According to PBEsol, Co4AgTi5 (space group P4/mmm) has an atomic volume of 13.5 Å³/atom.

Measurements on unstrained TiAg (P4/mmm) find a volume of 17.17 Å³/atom (diffraction). At the HSE06 level, B11 TiAg (space group P4/nmm, no. 129) (-0.8% uniaxial strain along [110]) shows an atomic volume of 17.2 Å³/atom.

According to r2SCAN, orthorhombic Ti2CuAl (space group Pmmm, no. 47) (at 16 GPa) has an atomic volume of 13.5 Å³/atom.

At the PBEsol level, ScMn6Al2Ge4 (space group P-6m2) (no spin) shows an atomic volume of 13.0 Å³/atom.

According to Stillinger-Weber (force field), orthorhombic CdHgSSe (space group Pmm2, no. 25) has an atomic volume of 26.4 Å³/atom.

According to OFR2, VWTa2C4 (space group R-3m) has an atomic volume of 10.4 Å³/atom.

According to r2SCAN, tetragonal CaCrRh2 (space group P4/mmm, no. 123) (at 6 GPa) has an atomic volume of 15.7 Å³/atom.

In experiments on C3H3N3S3 (P-1) at ambient pressure, the volume is 13.54 Å³/atom (173 K, diffraction). According to HSE06+D3(BJ), C3H3N3S3 (space group P-1) (at 1 GPa) has an atomic volume of 12.6 Å³/atom.

At the PBEsol level, orthorhombic NbTa3B4 (space group Pmm2, no. 25) shows an atomic volume of 11.1 Å³/atom.

At the r2SCAN level, V2AuAl (space group I4/mmm) shows an atomic volume of 14.4 Å³/atom.

According to HISS, IrCu4Ag (space group P3m1) (+3% uniaxial strain along [11-20]) has an atomic volume of 13.5 Å³/atom.

According to r2SCAN, V2Ga3Si (space group Fdd2) has an atomic volume of 16.2 Å³/atom.

At the PBEsol level, Ir2PdZn5 (space group I4/mmm) shows an atomic volume of 13.5 Å³/atom.

According to r2SCAN, trigonal Nb4V2Mo3 (space group P-3m1, no. 164) (+2% biaxial strain in the (0001) plane) has an atomic volume of 16.4 Å³/atom.

Experimentally, CdO (Fm-3m) has a volume of 12.94 Å³/atom (diffraction). According to PBEsol, cubic CdO (space group Fm-3m, no. 225) has an atomic volume of 13.0 Å³/atom.

According to HSE06, tetragonal MgCo4Zn3 (space group P4/mmm, no. 123) has an atomic volume of 13.4 Å³/atom.